1. wurtzite ZnSe (P63mc): HISS calculated band gap 2.91 eV; vs observed: band gap 2.8 eV (wurtzite, 300 K, direct)
2. Pd3Y2Zn (P4/mmm), +2% biaxial strain in the (001) plane, other dimensions held: LDA calculated band gap 0.00 eV
3. ZrV2O6 (Cm), spins parallel: r²SCAN-L calculated band gap 0.00 eV
4. In8P7Sb (P-4m2): HSE06 calculated band gap 1.03 eV
5. Ba2LaNbO6 (C2/m): HSE06 calculated band gap 4.61 eV
6. PtHf3S8 (P-3m1): N12-SX calculated band gap 1.61 eV
7. Sn3GaIn2Ag2 (C222), +1% biaxial strain in the (100) plane: HSEsol (remark: doubtful: it relaxed to a cell whose proportions differ from the given one's by over 8%) calculated band gap 0.00 eV
8. BaPb2Te3 (P-3m1), +1% biaxial strain in the (0001) plane: evGW0@PBEsol calculated band gap 1.72 eV
9. NiCo (Pmma): HSE12 calculated band gap 0.00 eV
10. HgCd2Mg2Te5 (Cm), +1% biaxial strain in the (001) plane: GGA-PBEsol calculated band gap 0.89 eV
11. Al5InAs5Sb (Cm), on the lattice of InAl5P5Sb: GW (G0W0 from HSE06) calculated band gap 1.63 eV
12. Sc5RbTe8 (C2/m), +2% uniaxial strain along [100]: GGA-PBEsol (remark: doubtful: the gap is so narrow that the bands may be crossed or inverted) calculated band gap 0.13 eV
13. SnHfO4 (Pmn21), +1% uniaxial strain along [001]: HSE06@PBE calculated band gap 4.10 eV
14. Bi4CuAu4 (I-42m), at 2 GPa: HSE06 calculated band gap 0.00 eV
15. CdO (Fm-3m), +1.6% biaxial strain in the (001) plane: HSE06 (remark: doubtful) calculated band gap 0.76 eV; vs observed: CdO (Fm-3m): optical gap 2.29 eV (polycrystal, direct, Burstein-shifted, electron concentration 0.9 to 1.6e20 cm-3, photocurrent quantum yield spectra)
16. ZnCu2GeS2Se2 (C2): r²SCAN calculated band gap 0.44 eV; vs observed: ZnCu2GeS2Se2 (alloy, I-4): band gap 1.69 eV (film, external quantum efficiency edge)
17. Ti4O5 (I4/m), +3% uniaxial strain along [001], other dimensions held: HSE12s calculated band gap 0.00 eV
18. InAlCs2C4O12 (P-1), on the lattice of Cs2AlGaC4O12: evGW0@r²SCAN calculated band gap 7.40 eV
19. AlTi4C2O (P-6m2): HSE06 calculated band gap 0.00 eV
20. Al2MnGeO6 (R3): HISS calculated band gap 5.40 eV
21. SnSrSe2 (Pmc21): HSE06 calculated band gap 0.57 eV
22. C2N2Te3 (Pnma), +3.6% biaxial strain in the (100) plane, other dimensions held: HSEsol calculated band gap 2.34 eV
23. AlNiCl6 (C2/m), +4.5% biaxial strain in the (100) plane, other dimensions held: rev-vdW-DF2 calculated band gap 0.00 eV
24. Ga2Ir2Mg (P4/mbm): HSE12s calculated band gap 0.00 eV
25. PbVO3 (Pnma), on the lattice of CaVO3: HSE06 calculated band gap 0.00 eV
26. HgZn3S4 (Pmm2): HSE06 calculated band gap 2.26 eV
27. Sr3BaO3 (Imm2): HSE06 calculated band gap 0.65 eV
28. LuAuSnS3 (Cmcm): TPSS calculated band gap 0.81 eV
29. La2CCl2 (P-3m1), on the lattice of Gd2CCl2: HISS calculated band gap 1.03 eV
30. CuCl2 (copper(II) chloride), free-standing 2D crystal, +2.4% uniaxial strain in its plane, at right angles to a shortest lattice vector: GGA-PBEsol (remark: doubtful: the gap is so narrow that the bands may be crossed or inverted) calculated band gap 0.06 eV
31. Al3Y2Si2 (C2/m): GGA-PBEsol calculated band gap 0.00 eV
32. Lu2YLa3O9 (P3m1), +1% uniaxial strain along [0001]: PBE0 calculated band gap 6.09 eV